Computed values

| Compound | Space group | Method | Result | measured |
|---|---|---|---|---|
| rock-salt ZrC | Fm-3m | optB86b-vdW | cell length a 4.694 Å | a = 4.689 Å (NaCl type) |
| zirconium tin carbide MAX phase | P6₃/mmc | SCAN | cell length a 3.376 Å; unit-cell parameter c 14.548 Å | a = 3.358, c = 14.57 Å (211 MAX phase) |
| C15 LaPt₂ | Fd3̄m | PBEsol | cell length a 7.749 Å | a = 7.755 Å (diffraction) |
| columbite cobalt niobate | - | r2SCAN | cell length a 14.108 Å; unit-cell edge length b 5.724 Å; unit-cell parameter c 5.032 Å | a = 14.134, b = 5.702, c = 5.038 Å (orthorhombic columbite, 2.5 K, Pbcn setting, diffraction, on the paper's own axes) |